Computed values

BEEF-vdW run on A15 AuZr₃ (space group Pm3̄n) finished: lattice constant a = 5.540 Å [observed: a = 5.482 Å (A15)]
PBE+D3 run on orthorhombic ZnSm₂BaO₅ (space group Pnma) finished: V/N = 14.6 Å^3/atom [observed: volume 14.59 Å³/atom (diffraction)]
revPBE run on monoclinic CuCdSe₂O₆ (space group P2₁/c) (remark: it relaxed far from the starting structure) finished: site-resolved spin magnetic moment of Cu = 0.59 Bohr magnetons
revPBE+D3 run on orthorhombic MgTe₂O₅ (space group Pbcn) finished: lattice constant a = 7.281 Å, b-axis length = 10.679 Å, c-axis length = 5.983 Å [observed: a = 7.239, b = 10.658, c = 5.988 Å (295 K, diffraction, on the paper's own axes)]
revPBE run on ZnWO4 (space group P2/c) (remark: of the electrons alone, at long wavelengths) finished: real part of the refractive index = 2.25, linear birefringence = 0.209 [observed: refractive index 2.2]
revPBE run on monoclinic Cu₂PbO₂ (space group C2/c) finished: formation enthalpy = -0.61 eV/atom
revPBE+D3 run on orthorhombic VCuLiO₄ finished: site-resolved spin magnetic moment of Cu = 0.59 Bohr magnetons [observed: ordered moment 0.31 μB (orthorhombically distorted inverse spinel, single crystal, for Cu, elastic neutron diffraction)]
r2SCAN0 run on spinel Ti₂LiO₄ (space group Fd3̄m) finished: site-resolved spin magnetic moment of Ti = 0.66 Bohr magnetons
PBE+D3 run on 3R-CrCuO₂ finished: lattice constant a = 2.927 Å, c-axis length = 17.340 Å [observed: a = 2.98, c = 17.1 Å (F5_1)]
HSE06+D3 run on tetragonal Li₂B₄O₇ (space group I4₁cd) finished: calculated band gap = 7.95 eV [observed: optical gap 7.3 eV (absorption edge)]
MS2 run on D022 Al₃Ti (space group I4/mmm) finished: formation enthalpy = -0.40 eV/atom [observed: formation enthalpy -35 kcal/mol (298 K)]
vdW-DF2 run on Mn5Si3-type Ti₅Si₃ finished: effective isotropic shear modulus μ = 79.7 GPa, isotropic Young's modulus = 197 GPa, aggregate Poisson's ratio = 0.233, elastic constant C11 = 244 GPa, elastic constant C12 = 99.3 GPa, elastic constant C13 = 46.5 GPa [observed: shear modulus 96 GPa (single crystal, Hill average of elastic constants measured by resonance), Young's modulus 225 GPa (Mn5Si3 type), Poisson's ratio 0.22 (hexagonal D88 (Mn5Si3 type), single crystal, derived from measured single-crystal elastic constants), C11 285 GPa (hexagonal Ti5Si3, 298 K), C12 106 GPa (single crystal, rectangular parallelepiped resonance), C13 53 GPa]
r2SCAN0 run on cubic In₃Yb (space group Pm3̄m) finished: V/N = 24.8 Å^3/atom [observed: volume 24.60 Å³/atom (diffraction)]
BEEF-vdW run on δ-AlO₂H (space group Pmn2₁) finished: V/N = 7.4 Å^3/atom [observed: volume 7.05 Å³/atom (diffraction)]
revPBE run on orthorhombic Cs₂Ba₃P₄O₁₄ (space group P2₁2₁2₁) finished: lattice constant a = 9.149 Å, b-axis length = 10.109 Å, c-axis length = 19.240 Å [observed: a = 9.017, b = 9.606, c = 18.689 Å (296 K, diffraction, on the paper's own axes)]
PET-OMATPES (a learned potential that was trained on r2SCAN), at its own relaxed structure and not DFT's run on cubic In₃Ce (space group Pm3̄m) finished: formation enthalpy = -0.55 eV/atom [observed: formation enthalpy -47.88 kcal/mol, or -0.5191 eV/atom (AuCu3 type, 298 K, DTA)]